DFT (PBE) predicts that a (0001)-oriented film of titanium (approximately 12 Å thick) has an electron work function of 3.3 eV. DFT-LDA predicts that tellurium-site bismuth (BiTe) in a sheet of HfSTe (Bi doping level: 8.33%) has an average DOS within approximately ±0.4 eV of the Fermi level of 0.264 states/eV per atom. MEAM (force field) gives a (100)-oriented monoclinic Cu2Pd5 surface [C2/m] (5.5 Å thick layer) an E_surf of 1.3 J/m2. DFT (PBEsol) predicts that cubic Al2RhLi [Fm-3m] has a lattice parameter a of 6.002 Å. In experiments on it, a = 5.977 Å (diffraction). DFT (PBEsol) predicts that a (11-20)-oriented rhombohedral SnGeSeTe surface [R3m] (6.3 Å thick layer) has an E_vac − E_CBM of 4.2 eV. PET-OMat-S (machine-learned potential) gives tetragonal NbTa2C2Si [I4mm] a frequency of the lowest Γ-point optical mode (negative values denote imaginary frequencies) of 82.17 cm⁻¹. EAM (force field) predicts that hexagonal Al5Mo [P6322] has a volume per atom of 17 Å^3/atom. When Al5Mo (P6322) is measured, the volume is 15.43 Å³/atom (diffraction). r2SCAN meta-GGA gives a (110)-oriented orthorhombic NiPdGe2 surface [Pmm2] (7.3 Å thick layer) (remark: doubtful: it includes the strain energy of another functional's geometry) an E_surf of 0.8 J/m2. HSE06@PBE predicts that a sheet of InTe [P63/mmc] (1 layer) has a calculated direct band gap of 2.264 eV. Measurements on InTe (P63/mmc) find a band gap of 2.1 eV (film, 1 layer, scanning tunnelling spectroscopy). SevenNet-0 (machine-learned potential) predicts that In2Ga2AlAs5 [R3m] has an isotropic shear modulus μ (Hill approximation) of 21.30 GPa, a Young's modulus E in the Hill approximation of 56.09 GPa, a C11 of 82.85 GPa, a C12 of 37.56 GPa, a C13 of 32.49 GPa and a C33 of 87.91 GPa. r2SCAN meta-GGA predicts that SnSi5C4Ge2 [P3m1] has an average DOS within approximately ±0.4 eV of the Fermi level of 0.149 states/eV per atom. r2SCAN+D3(BJ) gives neutral tin on the germanium site (SnGe) in trigonal SnGeS4 [P3m1] (pure-element reservoirs, 24-atom supercell) an E_f of -0.8 eV. HSE06@PBE predicts that a two-dimensional (2D) nanosheet of tetragonal plumbous oxide [P4/nmm] (4-layer stack) has an E_vac − E_CBM of 2.6 eV. DFT (PBEsol) predicts that RhCu2Ag [P2/m] has an average DOS within approximately ±0.4 eV of the Fermi level of 0.676 states/eV per atom, a ΔH_mix relative to RhCu3 (Cmmm) and RhAg3 (Cmmm) of 76.09 meV/atom, an isotropic shear modulus μ (Hill approximation) of 61.52 GPa, a Young's modulus E in the Hill approximation of 165.6 GPa, an ω_max(Γ) of the simulation cell of 271.6 cm⁻¹ and a ν (Hill average) of 0.346. r2SCAN meta-GGA predicts that a (010)-oriented orthorhombic nickel monosilicide surface [Pmmn] (9.8 Å thick layer) has an average DOS within approximately ±0.2 eV of the Fermi level of 0.345 states/eV per atom. DFT (PBEsol) predicts that silicon-site germanium (GeSi) in alpha-cristobalite silicon(IV) oxide [P41212] (1 out of 8) has a lattice parameter a of 5.037 Å, a unit cell dimension c of 7.019 Å, a mean dopant–neighbour distance over the 4 closest atoms of 1.737 Å and a change in cell volume per atom of -0.622 %. PET-OMAD-S (machine-learned potential) gives monoclinic WMoTaZrSi8 [P2] an isotropic shear modulus μ (Hill approximation) of 111.9 GPa, a Young's modulus E in the Hill approximation of 276.4 GPa, an ω_max(Γ) of the simulation cell of 427.3 cm⁻¹ and a ΔH_mix relative to ZrTaW2Si8 (C222) and ZrTaMo2Si8 (C222) of -0.278 meV/atom. DFT (PBE) gives a neutral missing scandium atom (VSc) (site 2 of 2) in tetragonal InSc3N4 [P4/mmm] (32-atom host supercell) a total spin moment per cell of 0.937 μB and a highest spin magnetic moment among all atomic sites of 0.143 μB. DFT (PBE) gives neutral germanium on the tungsten site (GeW) (next to 2 Ge and 8 Si) in tetragonal MoW3GeSi7 [I4mm] (24-atom host supercell) an average DOS within approximately ±0.4 eV of the Fermi level of 0.299 states/eV per atom. DFT (PBE) gives a neutral missing bromine atom (VBr) in rhombohedral LiNaClBr [R3m] (pure-element reservoirs, 28-atom supercell) an E_f of 4.0 eV. rev-vdW-DF2 predicts that rhombohedral CrTiCl6 [R3] has an E_form of -1.5 eV per atom. DFT (PBE) predicts that a neutral missing oxygen atom (VO) (next to 2 Zr) in orthorhombic lead zirconate titanate 50/50 [Amm2] (pure-element reservoirs, 30-atom supercell) (remark: doubtful: it includes the strain energy of another functional's geometry) has an E_f of 4.9 eV. DFT (PBEsol) gives silicon-site indium (InSi) in rhombohedral WSiC2 [R3m] (1 out of 7) an average DOS within approximately ±0.4 eV of the Fermi level of 0.398 states/eV per atom. optB86b-vdW gives the (010) surface of RuMnO4 [Cmmm] (6.4 Å film) (remark: doubtful) an average DOS within approximately ±0.2 eV of the Fermi level of 0.519 states/eV per atom, a spin polarization near EF of 29.72 % and a highest spin magnetic moment among all atomic sites of 2.963 μB.